First-principles data

| Formula | Space group | System | Functional | Remark | Result | experimental value |
|---|---|---|---|---|---|---|
| RbPd4S2 | Cmmm | - | r²SCAN | - | shear modulus 20 GPa; modulus of elasticity 54 GPa | - |
| CuPS (010) surface | #62 | - | r²SCAN | - | γ_surf 0.6 J/m2 | - |
| Ag2ZnGeTe4 | #82 | - | HSE06 with spin-orbit coupling where it matters, at 300 K | - | HSE06 hole DOS mass 0.32 mₑ | - |
| Er2TeO6 | #136 | - | HSE06 | 4f moments left out | total magnetic moment per atom 0.0 μ_B/atom | - |
| CoNiSi4 | #166 | - | r²SCAN | - | density 5.03 g cm⁻³; signed distance to the hull of all other phases (positive above) -25 meV atom⁻¹; cohesive energy 5.10 eV per atom; N(E_F) 0.17 per eV per atom | - |
| LaGe | Pnma | (001) surface | r²SCAN | on (001), with the saddle 0.22 eV below the gas | r2SCAN activation energy for NH3 dissociation from the gas phase 0.00 eV | - |
| Cu2BeSiTe4 | #82 | - | r2SCAN+rVV10 | - | formation enthalpy -0.2 eV per atom | - |
| Y4Mo4O11 | #55 | - | r2SCAN+U | - | maximum local magnetic moment 1.46 μB; saturation magnetization 0.00 T | - |
| L12 Pd3Pb (111) surface | - | - | r²SCAN | - | WF 4.5 eV | - |
| ThAuAl2 | Cmcm | (130) surface | r²SCAN | - | WF 3.6 eV | - |
| TiTaSb | #139 | - | r²SCAN | - | total magnetic moment per atom 0.0 μ_B/atom | - |
| Y2AlGe | #38 | - | r²SCAN | - | maximum local magnetic moment 0.11 μB; saturation magnetization 0.00 T; Fermi-level spin polarization magnitude 0.00 %; energy of the lowest non-ferromagnetic order relative to the ferromagnetic state -11 meV per magnetic atom | - |
| GeMoO2 | #13 | - | r2SCAN+U | - | shear modulus 28 GPa; modulus of elasticity 78 GPa | - |
| Ba2NiRh | #160 | - | r²SCAN | - | computed band gap 0.0 eV | - |
| ZrGa2Al2C4 | #164 | non-spin-polarized | r²SCAN | - | density 5.05 g cm⁻³; cohesive energy 5.57 eV per atom; N(E_F) 0.098 per eV per atom | - |
| Ca7Ag16MgSe16 | #164 | - | r2SCANh | - | total magnetic moment per atom 0.0 μ_B/atom | - |
| Ce2Nd2O7 | #227 | - | HSE06 | - | density 6.73 g cm⁻³; signed distance to the hull of all other phases (positive above) 51 meV atom⁻¹ | - |
| Gd8Nb7VO32 | #5 | - | r²SCAN | - | bulk modulus B 138 GPa | - |
| BiInS3 | #11 | - | r2SCAN+rVV10 | - | total magnetic moment per atom 0.0 μ_B/atom | - |
| åkermanite-type Ba2MnGe2O7 (102) surface | - | - | r2SCAN+U | - | γ_surf 0.9 J/m2 | - |
| Ge3Te4 | #19 | - | HSE06 | - | computed band gap 0.3 eV | - |
| Al32Sb16AsP15 | #82 | - | HSEsol | - | computed band gap 1.7 eV | - |
| lacunar spinel GaNb4Se8 | - | - | r²SCAN | - | mean atomic volume 22 A^3/atom | volume 21.76 Å³/atom (diffraction) |
| Li4Sr3Si2N6 | #12 | - | r2SCAN+rVV10 | - | mean atomic volume 12 A^3/atom | - |